Computed values

We ran DFT (PBEsol) on kappa-Fe3AlC (space group Pm-3m) and found that its volume is 10.2 Å³/atom.
We ran PBE0 on ordered In0.75Al0.25Sb (space group Pmm2) and found that its calculated band gap is 1.46 eV.
When CoAgAl2 (space group P4/mmm) (FM) is calculated with DFT (PBEsol), the volume is 13.7 Å³/atom.
When CuHg3 (space group I4/mmm) is calculated with DFT (PBE) (remark: doubtful: it includes the strain energy of another functional's geometry), the energy relative to the Pm-3m structure is -3.39 meV/atom.
When Sr2BiNbO6 (space group Pmm2) is calculated with DFT-LDA, the calculated band gap is 1.34 eV.
When B2 ErZn (space group Pm-3m) (-2% uniaxial strain along [110]) is calculated with DFT (PBE), the density of states within about 0.2 eV of the Fermi level is 7.931 states/eV per atom, the mean Fermi velocity is 0.465 10⁵ m/s, the spin polarisation near the Fermi level is -92.31 % and the largest spin moment on one atom is 2.407 μB.
We ran DFT (PBE) on SnWO5 (space group Pmm2) and found that its calculated band gap is 0.88 eV.
We ran DFT (PBEsol) on MgLuIn3Tl3 (space group P-4m2) (+0.5% isotropic strain within the (001) plane) and found that its density of states within about 0.2 eV of the Fermi level is 0.526 states/eV per atom, its energy relative to the unstrained cell is 0.185 meV/atom and its mean in-plane stress, positive in tension is 0.126 GPa.
When ordered Si0.5Sn0.5 (space group Pmma) (-2.4% isotropic strain within the (001) plane) is calculated with SCAN, the volume is 25.9 Å³/atom.
When NbC (space group F-43m) (+0.75% uniaxial strain parallel to [111]) is calculated with DFT (PBEsol), the volume is 13.8 Å³/atom. Experiment gives unstrained NbC (Fm-3m) a volume of 11.16 Å³/atom (diffraction).
We ran DFT (PBEsol) on ordered Ta0.5Nb0.5O2 (space group Cmmm) (under 5 GPa pressure) and found that its density of states within about 0.2 eV of the Fermi level is 0.464 states/eV per atom.
We ran HSE06@PBE on a nanosheet of CdSeMoO6 (under an in-plane biaxial strain of -3%) and found that its ionization potential is 9.57 eV.